Relaxed structures from a DFT study of Sn on Sb's site in Sb2S3 (Pnma)

They can include metastable forms and reference structures, such as a clean host or a free molecule. Learned potentials proposed many of the starting structures, and made any amorphous part.

A periodic cell (S36Sb23Sn, charge -1), relaxed in HSE06 with forces of up to 0.10 eV/Å left:
60
Lattice="0 0 -11.2231 0 -11.4668 0 -11.522 0 0" pbc="T T T"
Sn -0.007 -10.436 -11.088
Sb -9.649 -6.97 -10.567
Sb -1.872 -6.966 -10.558
Sb -5.758 -6.885 -10.415
S -9.6 -1.464 -10.129
S -5.782 -1.459 -10.145
S -1.96 -1.457 -10.128
S -5.764 -9.118 -9.46
S -9.547 -9.122 -9.436
S -1.974 -9.125 -9.443
Sb -7.69 -2.545 -8.892
Sb -3.869 -2.541 -8.898
Sb -0.018 -2.526 -8.894
S -11.521 -6.255 -8.789
S -7.665 -6.206 -8.753
S -3.852 -6.212 -8.753
S -7.682 -0.567 -7.355
S -3.86 -0.568 -7.354
S -0.008 -0.555 -7.358
Sb -11.508 -8.197 -7.232
Sb -7.666 -8.175 -7.238
Sb -3.831 -8.179 -7.23
S -9.602 -3.429 -6.601
S -5.76 -3.435 -6.574
S -1.918 -3.428 -6.601
S -9.6 -7.141 -5.958
S -1.895 -7.141 -5.958
S -5.743 -7.133 -5.917
Sb -9.607 -1.187 -5.622
Sb -5.772 -1.179 -5.617
Sb -1.934 -1.186 -5.623
Sb -11.51 -4.553 -4.855
Sb -7.666 -4.545 -4.865
Sb -3.837 -4.546 -4.867
S -7.69 -10.007 -4.59
S -3.878 -10.006 -4.586
S -0.02 -10.064 -4.522
S -7.691 -2.301 -3.881
S -3.833 -2.303 -3.88
S -0.001 -2.302 -3.885
Sb -5.786 -8.954 -3.34
Sb -9.618 -9.022 -3.24
Sb -1.941 -9.019 -3.247
S -9.596 -5.174 -3.12
S -5.753 -5.16 -3.126
S -1.908 -5.173 -3.121
S -9.522 -10.996 -1.767
S -2.014 -10.984 -1.764
S -5.768 -10.924 -1.766
Sb -9.583 -3.197 -1.594
Sb -5.745 -3.187 -1.587
Sb -1.903 -3.197 -1.597
S -0.002 -8.068 -0.967
S -7.697 -8.046 -1.023
S -3.836 -8.045 -1.018
S -11.503 -4.252 -0.33
S -7.659 -4.264 -0.343
S -3.825 -4.263 -0.344
Sb -7.694 -10.284 -0.057
Sb -3.842 -10.282 -0.049

A periodic cell (S36Sb23Sn, net moment 1 μB), relaxed in HSE06:
60
Lattice="0 0 -11.2231 0 -11.4668 0 -11.522 0 0" pbc="T T T"
Sb -9.614 -6.927 -10.527
Sb -1.889 -6.928 -10.525
Sb -5.747 -6.926 -10.44
S -5.787 -1.46 -10.146
S -9.638 -1.433 -10.145
S -1.938 -1.444 -10.144
S -9.637 -9.181 -9.529
S -5.763 -9.172 -9.479
S -1.877 -9.183 -9.535
Sb -7.712 -2.52 -8.899
Sb -3.858 -2.525 -8.891
Sb -0.022 -2.522 -8.895
S -11.518 -6.277 -8.764
S -7.679 -6.281 -8.741
S -3.829 -6.296 -8.739
S -7.696 -0.554 -7.354
S -3.855 -0.555 -7.354
S -0.014 -0.555 -7.35
Sb -3.823 -8.256 -7.193
Sb -11.504 -8.233 -7.203
Sb -7.669 -8.245 -7.21
S -9.605 -3.436 -6.593
S -5.766 -3.436 -6.599
S -1.924 -3.436 -6.596
S -9.587 -7.18 -5.941
S -5.741 -7.208 -5.938
S -1.902 -7.182 -5.939
Sb -9.619 -1.193 -5.623
Sb -5.778 -1.195 -5.625
Sb -1.934 -1.194 -5.622
Sb -7.676 -4.547 -4.855
Sb -3.832 -4.547 -4.853
Sb -11.514 -4.547 -4.849
S -7.702 -10.04 -4.534
S -3.851 -10.04 -4.534
S -0.02 -10.028 -4.538
S -7.685 -2.307 -3.88
S -3.848 -2.306 -3.88
S -0.006 -2.304 -3.878
Sb -9.621 -8.97 -3.274
Sb -5.78 -8.977 -3.28
Sb -1.936 -8.967 -3.281
S -9.596 -5.181 -3.12
S -5.756 -5.191 -3.123
S -1.916 -5.181 -3.119
S -9.62 -10.947 -1.727
S -5.763 -10.949 -1.743
S -1.911 -10.943 -1.724
Sb -9.587 -3.206 -1.587
Sb -5.748 -3.221 -1.584
Sb -1.909 -3.207 -1.584
S -11.516 -7.905 -1.058
S -7.684 -8.058 -1.001
S -3.841 -8.057 -0.996
S -11.506 -4.265 -0.322
S -7.671 -4.283 -0.329
S -3.822 -4.286 -0.328
Sb -7.691 -10.295 -0.016
Sb -3.835 -10.296 -0.018
Sn -0.002 -10.173 -0.045

A periodic cell (S36Sb23Sn, charge +1), relaxed in DD-RSH-CAM:
60
Lattice="0 0 -11.2231 0 -11.4668 0 -11.522 0 0" pbc="T T T"
Sb -3.816 -10.31 -11.215
Sb -5.733 -6.976 -10.504
Sb -9.568 -6.852 -10.499
Sb -1.894 -6.852 -10.506
S -5.803 -1.459 -10.151
S -9.651 -1.419 -10.151
S -1.966 -1.447 -10.143
S -9.754 -9.23 -9.678
S -1.735 -9.226 -9.682
S -5.749 -9.215 -9.49
Sb -7.731 -2.513 -8.898
Sb -3.876 -2.532 -8.886
Sb -0.035 -2.513 -8.902
S -7.704 -6.367 -8.732
S -3.78 -6.379 -8.732
S -11.505 -6.28 -8.741
S -7.714 -0.551 -7.346
S -3.869 -0.56 -7.347
S -0.028 -0.551 -7.337
Sb -11.495 -8.258 -7.17
Sb -7.662 -8.325 -7.173
Sb -3.809 -8.33 -7.167
S -9.617 -3.446 -6.578
S -5.785 -3.446 -6.596
S -1.94 -3.448 -6.585
S -5.731 -7.265 -5.969
S -9.562 -7.205 -5.914
S -1.902 -7.207 -5.913
Sb -9.635 -1.199 -5.617
Sb -5.795 -1.208 -5.617
Sb -1.954 -1.201 -5.62
Sb -7.696 -4.543 -4.844
Sb -3.843 -4.545 -4.84
Sb -0.008 -4.537 -4.836
S -0.004 -9.984 -4.566
S -7.7 -10.06 -4.504
S -3.82 -10.077 -4.495
S -7.69 -2.308 -3.86
S -3.874 -2.307 -3.867
S -0.02 -2.3 -3.855
Sb -9.605 -8.89 -3.346
Sb -1.923 -8.898 -3.345
Sb -5.762 -8.987 -3.238
S -9.608 -5.178 -3.108
S -5.769 -5.223 -3.111
S -1.934 -5.173 -3.107
S -5.75 -10.971 -1.735
S -9.709 -10.872 -1.691
S -1.781 -10.88 -1.667
Sb -5.761 -3.258 -1.573
Sb -9.594 -3.201 -1.574
Sb -1.93 -3.198 -1.563
S -11.505 -7.621 -1.235
S -7.651 -8.057 -0.985
S -3.842 -8.058 -0.985
Sn -11.499 -9.812 -0.264
S -7.693 -4.305 -0.301
S -3.825 -4.308 -0.298
S -11.521 -4.238 -0.294
Sb -7.669 -10.314 0

A periodic cell (S36Sb23Sn, charge -1), relaxed in DD-RSH-CAM:
60
Lattice="0 0 -11.2231 0 -11.4668 0 -11.522 0 0" pbc="T T T"
Sn -0.007 -10.439 -11.088
Sb -9.648 -6.969 -10.567
Sb -1.873 -6.964 -10.558
Sb -5.757 -6.884 -10.417
S -9.602 -1.46 -10.132
S -5.783 -1.456 -10.149
S -1.961 -1.452 -10.131
S -5.764 -9.121 -9.459
S -9.547 -9.125 -9.435
S -1.972 -9.129 -9.442
Sb -7.691 -2.549 -8.894
Sb -3.87 -2.545 -8.9
Sb -0.019 -2.53 -8.895
S -11.521 -6.252 -8.787
S -7.666 -6.203 -8.753
S -3.852 -6.209 -8.752
S -7.682 -0.566 -7.356
S -3.861 -0.567 -7.356
S -0.009 -0.553 -7.359
Sb -11.507 -8.199 -7.232
Sb -7.666 -8.177 -7.238
Sb -3.829 -8.182 -7.23
S -9.602 -3.432 -6.602
S -5.76 -3.438 -6.575
S -1.918 -3.432 -6.602
S -9.599 -7.139 -5.954
S -1.894 -7.138 -5.954
S -5.742 -7.131 -5.914
Sb -9.607 -1.187 -5.621
Sb -5.772 -1.179 -5.616
Sb -1.934 -1.185 -5.622
Sb -11.51 -4.553 -4.855
Sb -7.665 -4.545 -4.865
Sb -3.837 -4.546 -4.868
S -7.69 -10.009 -4.594
S -3.88 -10.008 -4.59
S -0.021 -10.066 -4.526
S -7.692 -2.298 -3.879
S -3.833 -2.3 -3.878
S -0.001 -2.298 -3.884
Sb -5.787 -8.951 -3.341
Sb -9.618 -9.02 -3.241
Sb -1.942 -9.016 -3.248
S -9.595 -5.175 -3.119
S -5.753 -5.161 -3.124
S -1.908 -5.174 -3.12
S -9.523 -10.999 -1.768
S -2.013 -10.986 -1.765
S -5.768 -10.927 -1.767
Sb -9.583 -3.194 -1.593
Sb -5.744 -3.183 -1.586
Sb -1.902 -3.194 -1.596
S -0.003 -8.066 -0.969
S -7.697 -8.043 -1.024
S -3.835 -8.042 -1.02
S -11.502 -4.255 -0.326
S -7.658 -4.267 -0.34
S -3.824 -4.265 -0.34
Sb -7.694 -10.285 -0.055
Sb -3.843 -10.282 -0.047

A periodic cell (S36Sb23Sn, net moment 1 μB), relaxed in DD-RSH-CAM with forces of up to 0.15 eV/Å left:
60
Lattice="0 0 -11.2231 0 -11.4668 0 -11.522 0 0" pbc="T T T"
Sb -9.614 -6.918 -10.531
Sb -1.893 -6.914 -10.531
Sb -5.744 -6.925 -10.443
S -5.789 -1.463 -10.155
S -9.638 -1.432 -10.151
S -1.941 -1.444 -10.149
S -9.634 -9.177 -9.524
S -5.765 -9.173 -9.475
S -1.877 -9.177 -9.534
Sb -7.712 -2.522 -8.902
Sb -3.862 -2.527 -8.895
Sb -0.023 -2.525 -8.9
S -11.52 -6.279 -8.762
S -7.68 -6.28 -8.743
S -3.827 -6.292 -8.736
S -7.694 -0.55 -7.361
S -3.859 -0.554 -7.359
S -0.013 -0.557 -7.352
Sb -3.831 -8.254 -7.187
Sb -11.499 -8.227 -7.191
Sb -7.662 -8.245 -7.208
S -9.605 -3.434 -6.591
S -5.766 -3.436 -6.598
S -1.925 -3.433 -6.596
S -9.577 -7.181 -5.934
S -5.743 -7.205 -5.926
S -1.908 -7.184 -5.935
Sb -9.613 -1.183 -5.621
Sb -5.781 -1.187 -5.623
Sb -1.938 -1.184 -5.621
Sb -11.515 -4.561 -4.851
Sb -7.674 -4.551 -4.852
Sb -3.833 -4.554 -4.851
S -7.703 -10.037 -4.541
S -3.853 -10.038 -4.54
S -0.02 -10.03 -4.541
S -7.686 -2.307 -3.878
S -3.849 -2.306 -3.881
S -0.005 -2.308 -3.881
Sb -9.62 -8.97 -3.275
Sb -5.782 -8.978 -3.28
Sb -1.937 -8.965 -3.286
S -9.594 -5.183 -3.117
S -5.756 -5.195 -3.118
S -1.917 -5.185 -3.115
S -9.614 -10.953 -1.731
S -5.764 -10.958 -1.749
S -1.915 -10.941 -1.724
Sb -9.582 -3.206 -1.582
Sb -5.747 -3.218 -1.584
Sb -1.911 -3.209 -1.58
S -11.518 -7.914 -1.061
S -7.683 -8.057 -1
S -3.842 -8.057 -1
S -11.504 -4.262 -0.318
S -7.665 -4.284 -0.323
S -3.825 -4.285 -0.323
Sb -7.687 -10.299 -0.016
Sb -3.842 -10.299 -0.018
Sn 0.001 -10.187 -0.045
